Simulation summary

Measurements on TiO2 (I41/amd) find a highest zone-centre phonon of 639 cm⁻¹ (anatase, powder, Raman).
Task: estimate the revPBE result for anatase TiO2 (space group I41/amd) (remark: without LO-TO splitting).
Answer: ω_max(Γ) 585 cm-1

Task: estimate the r²SCAN result for CsTi₃Bi₅ (space group P6/mmm).
Answer: formation energy from the elements -0.4 eV atom⁻¹

In the lab, MgCO3 (R-3c) shows a shear modulus of 68 GPa (magnesite, single crystal, 298 K, isotropic average), a Young's modulus of 169.7 GPa (magnesite), a Poisson's ratio of 0.25, a C11 of 259 GPa (magnesite), a C12 of 75.6 GPa (magnesite, 298 K) and a C13 of 58.8 GPa (magnesite).
Task: estimate the rev-vdW-DF2 result for magnesite (MgCO₃) (space group R3̄c).
Answer: isotropic shear modulus 67.6 GPa, effective isotropic Young modulus Y 168 GPa, Poisson's ratio (polycrystalline average) 0.245, C11 254 GPa, C12 71.9 GPa and C13 56.4 GPa

When Ag2Mo2O7 (P-1) is measured, the band gap is 2.63 eV (diffuse reflectance).
Task: estimate the r2SCANh result for Ag₂Mo₂O₇ (space group P1̄).
Answer: calculated VBM–CBM gap 2.9 eV

Q: What does BEEF-vdW give for NaCeP₂Se₆ (space group P2₁/c)?
A: The calculated smallest direct band-gap energy E_g,dir is 0.45 eV.

Q: What does vdW-DF2 give for NaCaB5O6(OH)6·5H2O (space group P-1)?
A: The isotropic shear modulus is 17.4 GPa, the effective isotropic Young modulus Y is 45.0 GPa, the Poisson's ratio (polycrystalline average) is 0.292, the C11 is 72.6 GPa, the C12 is 17.3 GPa and the C13 is 18.9 GPa.

Task: estimate the r²SCAN result for monoclinic TlGaSe2 (space group C2/c).
Answer: calculated smallest direct band-gap energy E_g,dir 1.78 eV

In experiments on Cs2CrO4 (Pnma), the volume is 20.71 Å³/atom (diffraction).
Q: What does vdW-DF3-opt2 give for Cs₂CrO₄ (space group Pnma)?
A: The V/N is 21 Å3/atom.